Compound	Symmetry	System	Method	Energy above the Pourbaix hull at pH = 7 and E = 0 V [eV atom⁻¹]	Mole fraction of constituent elements other than O and H leached or evolved as gas at 0 V, pH 7 [%]	Volume ratio of oxygen-containing solid products to the parent phase at pH 7 and 0 V
nickel phosphide (Ni₂P)	#189	pH: 7	a Pourbaix diagram (r2SCAN, with tabulated energies of ions and oxides)	0.38	33	0.0
Sc4Zr2Ti3Al19	P4/mmm	pH: 7	a Pourbaix diagram (r2SCAN, with tabulated energies of ions and oxides)	4.35	0.00	2.5
platinum copper beryllium germanide (Pt₃Cu₄Be₁₆Ge)	#215	pH: 7	a Pourbaix diagram (r2SCAN, with tabulated energies of ions and oxides)	2.13	0.00	1.0
HfAs2	Pnma	pH: 7	a Pourbaix diagram (r2SCAN, with tabulated energies of ions and oxides)	1.41	0.00	0.6